Calculated properties

| Crystal | Space group | Case | Functional | Remark | Result | lab value |
|---|---|---|---|---|---|---|
| La3AuGa2 | P4/mmm | (001) plane strained biaxially by -0.75% | hybrid DFT (HSE06) | without LO-TO splitting | highest zone-center phonon 129 cm⁻¹ | - |
| KLiZnO2 | P3m1 | - | DFT (PBEsol) | - | bulk modulus 77 GPa | - |
| Cs2Rb2AuBr3 | Cmmm | - | BEEF-vdW | - | volume 49.2 Å³ per atom | - |
| ScYAuAg | F-43m | - | PET-OMAD-S (machine-learned potential) | - | shear modulus (Hill average) 23.98 GPa; Young's modulus (Hill average) 65.93 GPa; elastic constant C11 115.1 GPa; elastic constant C12 74.12 GPa; elastic constant C44 26.64 GPa; Poisson's ratio (Hill average) 0.375 | - |
| LiLa2NbO6 | P21/c | -0.5% biaxial strain in the (001) plane | DFT (PBEsol) | - | energy relative to the unstrained cell 0.328 meV/atom; mean in-plane stress, positive in tension -0.839 GPa | - |
| Ba2AgAuSb2 | Pc | - | r2SCAN+SOC | - | calculated band gap 0.00 eV | - |
| VRhZn | P4/nmm | -3% (001) biaxial strain, out-of-plane dimension fixed | r2SCAN+D3(BJ)-ATM | doubtful: the average over energy may be far from the value at the Fermi level itself, and can even change the other way | density of states within about 0.2 eV of the Fermi level 0.547 states/eV per atom | - |
| AlLaSn | P63/mmc | - | OFR2 | - | calculated band gap 0.00 eV | - |
| 3R-MoS2 | R3m | - | DFT-LDA | - | volume 16.9 Å³ per atom | volume 17.73 Å³/atom (diffraction) |
| CaB2SiO6 | R-3 | - | DFT (r2SCAN) | doubtful | hole mass (harmonic mean over directions) 2.694 m_e | - |
| CdSnS2 | C2/m | - | CHGNet 0.3.0 (machine-learned potential) | - | lowest optical phonon at the zone centre (negative if imaginary) -96.07 cm⁻¹ | - |
| Y2NbVO8 | I-4m2 | - | DFT-LDA | - | calculated band gap 3.32 eV | - |
| GaSiO3 | P-31m | shear strain of +1.5% between the [0001] and [11-20] directions | DFT (PBEsol) | - | static dielectric constant 8.3 | - |
| MnGa2S2Se2 | P1 | - | hybrid DFT (HSE06) | - | magnetic moment 0.71 μB per atom | - |
| ZrCuIn | F-43m | - | hybrid DFT (HSE06) | - | density of states within about 0.2 eV of the Fermi level 0.131 states/eV per atom; shear modulus (Hill average) 60.62 GPa; Young's modulus (Hill average) 152.8 GPa; elastic constant C11 194.3 GPa; elastic constant C12 62.26 GPa; elastic constant C44 57.28 GPa | - |
| SiSbSe3 | R-3 | - | r2SCAN+D3(BJ) | - | formation energy -0.38 eV per atom | - |
| CuHg2GaTe2S2 | C2 | - | PET-OMat-S (machine-learned potential) | - | shear modulus (Hill average) 19.21 GPa; Young's modulus (Hill average) 50.58 GPa; highest zone-centre vibration of the computed cell 289.2 cm⁻¹; energy of mixing from CuHg2GaTe4 and CuHg2GaS4 in the I-42m structure 16.83 meV/atom; Poisson's ratio (Hill average) 0.316; longitudinal speed of sound in a polycrystal 3.317 km/s | - |
| GeSi5C5Sn | P3m1 | at 20 GPa | hybrid DFT (HSE06) | - | density of states within about 0.4 eV of the Fermi level 0.097 states/eV per atom | - |
| Li2CsCl3 | Immm | - | hybrid DFT (HSE06) | - | volume 24.7 Å³ per atom | - |
| barium monoferrite (BaFe2S4) | I4/m | - | DFT (PBEsol) | - | calculated smallest direct gap 0.466 eV | - |
| Sc3TaO | Pm-3m | - | MACE-MPA-0 (machine-learned potential) | - | shear modulus (Hill average) 40.10 GPa; Young's modulus (Hill average) 105.3 GPa; elastic constant C11 119.7 GPa; elastic constant C12 80.48 GPa; elastic constant C44 64.49 GPa; Poisson's ratio (Hill average) 0.312 | - |
| Ra2LaSbO6 | R-3 | -0.75% uniaxial strain along [11-20] | hybrid DFT (HSE06) | - | calculated smallest direct gap 5.620 eV | - |
| 4H-zinc monosulfide | - | shear strain of +2.25% between the [1-100] and [11-20] directions | DFT (PBEsol) | without LO-TO splitting | highest zone-center phonon 338 cm⁻¹ | unstrained ZnS (F-43m): highest zone-centre phonon 278 cm⁻¹ (at 16 K, by Raman scattering) |
| Al2S2Se | Cc | - | PET-OMat-S (machine-learned potential) | - | lowest optical phonon at the zone centre (negative if imaginary) 70.68 cm⁻¹ | - |
| ordered Na0.5Li0.5TaS2 | P-3m1 | (0001) plane strained biaxially by -1% | hybrid DFT (HSE06) | - | lowest optical phonon at the zone centre (negative if imaginary) 45.24 cm⁻¹ | - |
| Zr4CN2 | I4/mmm | - | optB86b-vdW | doubtful: it includes the strain energy of another functional's geometry | formation energy -1.45 eV per atom | - |
| ordered RbInSi0.5Ge1.5O6 | P1 | - | DFT-LDA | - | calculated smallest direct gap 2.548 eV | - |
| Rb2TlSbO4 | Imm2 | - | r2SCAN+D3(BJ)-ATM | - | volume 21.8 Å³ per atom | - |
| ordered In0.25Ga0.75Sb0.5As0.5 | Amm2 | - | HISS | - | electron effective mass 0.05 electron masses | - |
| Sn2Bi2S5 | Cm | - | DFT (r2SCAN) | - | highest zone-centre vibration of the computed cell 253.5 cm⁻¹ | - |
| MgLaLuSiO6 | R3 | - | SevenNet-0 (machine-learned potential) | - | volume 11.0 Å³ per atom | - |
| ordered BeSnP1.5As0.5 | C2 | (001) plane strained biaxially by -2.4% | DFT (r2SCAN) | - | longest distance from As to its first shell of neighbours 2.262 Å; strain normal to the (001) plane 1.567 % | - |